DFT results

GGA-PBE run on Al2Ti (Fm-3m), (111) face, film 7.1 angstroms in thickness (remark: doubtful: the cells may differ in a second way, such as a distortion that only some of them made, so their differences needn't come from the stated change) finished: work function Φ = 3.40 eV
PBE+D3(BJ) run on Hf3ZrSe7Te (Cm), nanosheet, 1 monolayer finished: work function Φ = 5.02 eV
GGA-PBE run on nickeline (NiAs), (11-20) face, film 3.6 angstroms in thickness finished: work function Φ = 4.62 eV
GGA-PBEsol run on FePtNi (P3m1), (11-20) surface, 4.0 Å film finished: work function Φ = 4.83 eV
GGA-PBEsol run on CoPdSi2 (P21), (100) surface, 13.8 Å film finished: work function Φ = 4.74 eV
GGA-PBE run on rutile VO2, (100) face, film 6.8 angstroms in thickness finished: work function Φ = 5.63 eV; vs observed: VO2 (P21/c): work function 4.81 eV
GGA-PBE run on PtPdGeSi (Pmc21), (010) surface, 6.2 Å film finished: work function Φ = 4.77 eV
GGA-PBEsol run on BaAl4 (I4/mmm), (100) surface, 6.8 Å film finished: work function Φ = 3.67 eV
PBE+D3(BJ) run on Ag3O4 (P21/c), (010) face, film 4.6 angstroms in thickness finished: work function Φ = 6.34 eV
r²SCAN run on ZrSb (P213), (001) face, film 5.6 angstroms in thickness finished: work function Φ = 4.47 eV
r²SCAN run on Heusler Ru2FeSn, (110) face, film 6.5 angstroms in thickness (remark: doubtful) finished: work function Φ = 4.51 eV
GGA-PBE run on Ta3CN2 (Amm2), (010) face, film 18.4 angstroms in thickness finished: work function Φ = 4.42 eV
GGA-PBE run on WGeSi, thin film exposing the (100) face, ≈8 Å thick, Ge → Sn substitution at the outermost Ge sites finished: work function Φ = 4.56 eV
revPBE+D3(BJ) run on SrCdSi3 (I4mm), (100) surface, 7.0 Å film finished: work function Φ = 3.45 eV
r²SCAN run on HfTa2O6 (P-3m1), (10-10) face, film 9.4 angstroms in thickness finished: work function Φ = 4.16 eV
LDA run on Cu3Ti-type Cu3Sn, (100) face, film 4.3 angstroms in thickness finished: work function Φ = 4.88 eV
GGA-PBEsol run on L12 AlCu3 (Pm-3m), (111) surface, 4.3 Å film (remark: doubtful) finished: work function Φ = 4.69 eV
LDA run on Si4C (R3m), (11-20) face, film 5.2 angstroms in thickness finished: work function Φ = 4.85 eV
rev-vdW-DF2 run on RuFeBr6 (R3), nanosheet, 2-layer finished: work function Φ = 6.10 eV
rev-vdW-DF2 run on graphite (C) (P63/mmc), nanosheet, 4-layer (remark: doubtful) finished: work function Φ = 4.47 eV; vs observed: C (graphene monolayer, P63/mmc): work function 4.4 eV (monolayer, UPS)
GGA-PBEsol run on Ta2Si (I4/mcm), (101) surface, 7.8 Å film finished: work function Φ = 4.13 eV
revPBE run on rock-salt LuBi (Fm-3m), (001) face, film 9.3 angstroms in thickness finished: work function Φ = 3.48 eV
GGA-PBE run on PdAuSn8, thin film exposing the (010) face, roughly 12 angstroms thick, using the ordered phase's crystallographic axes, outermost tin atoms replaced by indium finished: work function Φ = 3.95 eV
SCAN run on L12 AuCu3 (Pm-3m), (111) surface, 8.6 Å film finished: work function Φ = 5.02 eV